Simulation summary

When Pt2TiO6 (platinum titanium oxide) in P42/mnm is calculated with r²SCAN, at 300 K with vibrations, the volume at 300 K with vibrations by r2SCAN is 10.83 Å³ per atom.
When the Sc-V-Cr-Ga compound ScVCrGa in F-43m is calculated with r²SCAN, at 300 K with vibrations, the volume at 300 K with vibrations by r2SCAN is 16.78 Å³ per atom.
When ScSbO4 in I-4m2 is calculated with r²SCAN, at 300 K with vibrations, the volume at 300 K with vibrations by r2SCAN is 13.39 Å³ per atom.
We ran r²SCAN, at 300 K with vibrations on the Tm-Zr-Nb compound Tm2Zr5Nb in Amm2 and found that its volume at 300 K with vibrations by r2SCAN is 24.12 Å³ per atom.
We ran r²SCAN, at 300 K with vibrations on CrTiN2 in R-3m and found that its volume at 300 K with vibrations by r2SCAN is 9.27 Å³ per atom.
When BN in Amm2 is calculated with r²SCAN, at 300 K with vibrations, the volume at 300 K with vibrations by r2SCAN is 8.04 Å³ per atom. As measured, BN (F-43m) has a volume of 5.91 Å³/atom (diffraction).
We ran r²SCAN, at 300 K with vibrations on delafossite CuGaO2 and found that its volume at 300 K with vibrations by r2SCAN is 11.00 Å³ per atom. Experiment gives it a volume of 11.32 Å³/atom (diffraction).
We ran r²SCAN, at 300 K with vibrations on β-Ga2O3 in C2/m and found that its volume at 300 K with vibrations by r2SCAN is 10.60 Å³ per atom. When it is measured, the volume is 10.44 Å³/atom (273 K, diffraction).
When awaruite (FeNi3) is calculated with r²SCAN, at 300 K with vibrations, the volume at 300 K with vibrations by r2SCAN is 10.97 Å³ per atom. Measurements on it find a volume of 11.14 Å³/atom (diffraction).
We ran r²SCAN, at 300 K with vibrations on δ-Ni3Sb and found that its volume at 300 K with vibrations by r2SCAN is 12.71 Å³ per atom. Experimentally, it has a volume of 13.02 Å³/atom (diffraction).
We ran r²SCAN, at 300 K with vibrations on AcC2 in I4/mmm and found that its volume at 300 K with vibrations by r2SCAN is 19.23 Å³ per atom.
We ran r²SCAN, at 300 K with vibrations on Be2GeO4 in P21/c and found that its volume at 300 K with vibrations by r2SCAN is 9.56 Å³ per atom.
When Zr2Rh6B (zirconium rhodium boride) in Fm-3m is calculated with r²SCAN, at 300 K with vibrations, the volume at 300 K with vibrations by r2SCAN is 14.42 Å³ per atom.
We ran r²SCAN, at 300 K with vibrations on ZrSn3O8 (zirconium tin oxide) in Pmn21 and found that its volume at 300 K with vibrations by r2SCAN is 12.37 Å³ per atom.
We ran r²SCAN, at 300 K with vibrations on Li6BeO4 (lithium beryllium oxide) in P42/nmc and found that its volume at 300 K with vibrations by r2SCAN is 7.98 Å³ per atom.
We ran r²SCAN, at 300 K with vibrations on ScAl(BO3)2 in R-3 and found that its volume at 300 K with vibrations by r2SCAN is 9.02 Å³ per atom.
We ran r²SCAN, at 300 K with vibrations on delafossite CuScO2 in R-3m and found that its volume at 300 K with vibrations by r2SCAN is 12.81 Å³ per atom. In experiments on it, the volume is 12.75 Å³/atom (diffraction).
We ran r²SCAN, at 300 K with vibrations on Cs2HgCdF6 in Fm-3m and found that its volume at 300 K with vibrations by r2SCAN is 18.87 Å³ per atom.
When stillwellite-type LaGeBO5 in P31 is calculated with r²SCAN, at 300 K with vibrations, the volume at 300 K with vibrations by r2SCAN is 12.30 Å³ per atom. Measurements on it find a volume of 12.23 Å³/atom (diffraction).
We ran r²SCAN, at 300 K with vibrations on ZnCo2O4 (zinc cobalt oxide) in R3m and found that its volume at 300 K with vibrations by r2SCAN is 9.69 Å³ per atom.
When Zn3BeSi2O8 in R3 is calculated with r²SCAN, at 300 K with vibrations, the volume at 300 K with vibrations by r2SCAN is 11.41 Å³ per atom.
When Tm3Au3Sb4 (thulium gold antimonide) in I-43d is calculated with r²SCAN, at 300 K with vibrations, the volume at 300 K with vibrations by r2SCAN is 23.88 Å³ per atom.
When MnSc2S4 in Fd-3m is calculated with r²SCAN, at 300 K with vibrations, the volume at 300 K with vibrations by r2SCAN is 21.49 Å³ per atom. As measured, MnSc2S4 (Fd-3m) has a volume of 21.30 Å³/atom (diffraction).
We ran r²SCAN, at 300 K with vibrations on the Mn-Ni-Al compound Mn7Ni4Al5 in P4mm and found that its volume at 300 K with vibrations by r2SCAN is 13.02 Å³ per atom.
We ran r²SCAN, at 300 K with vibrations on the Hf-Ir-Be-Al compound Hf2Ir5Be2Al in P4/mbm and found that its volume at 300 K with vibrations by r2SCAN is 13.92 Å³ per atom.
We ran r²SCAN, at 300 K with vibrations on rutile CrO2 in P42/mnm and found that its volume at 300 K with vibrations by r2SCAN is 9.51 Å³ per atom. In the lab, it shows a volume of 9.50 Å³/atom (diffraction).
We ran r²SCAN, at 300 K with vibrations on Sc6Fe16Ga7 in Fm-3m and found that its volume at 300 K with vibrations by r2SCAN is 14.96 Å³ per atom.
When LuScO3 (lutetium scandium oxide) in R-3 is calculated with r²SCAN, at 300 K with vibrations, the volume at 300 K with vibrations by r2SCAN is 12.72 Å³ per atom.
When Zn3GeP2Se2 in P-4m2 is calculated with r²SCAN+rVV10, at 300 K with vibrations, the volume at 300 K with vibrations by r2SCAN is 21.19 Å³ per atom.
We ran r²SCAN, at 300 K with vibrations on the Ni-Cu-Al compound NiCuAl2 in P4/mmm and found that its volume at 300 K with vibrations by r2SCAN is 12.45 Å³ per atom.
When TiNiB in Cmcm is calculated with r²SCAN, at 300 K with vibrations, the volume at 300 K with vibrations by r2SCAN is 10.51 Å³ per atom.
When PdGeO4 in P2/m is calculated with r²SCAN, at 300 K with vibrations, the volume at 300 K with vibrations by r2SCAN is 10.05 Å³ per atom.